Ba₂Sr₂SbBiO in Cm, #8, (2+2) SL / HSE06 hybrid DFT / ΔH_f: -1.65 eV atom⁻¹
Au₄AgIn in Cmmm, #65 / HSE12s / average DOS within approximately ±0.4 eV of the Fermi level: 0.239 states/eV per atom
GdLuCu2Si2 in P-3m1, 1 + 1 superlattice / MACE-MPA-0 (machine-learned potential) / average volume per atom: 18.3 Å³/atom
CuAl2-type Ta2Ni in I4/mcm / r2SCAN meta-GGA / lattice constant a: 6.195 Å / c-axis length: 4.841 Å / ρ: 15.03 g/cm^3 / avg. NN distance r_NN: 2.558 Å / average distance between Ni and its 10 nearest neighbours: 2.585 Å; vs experiment: a = 6.216, c = 4.872 Å (diffraction)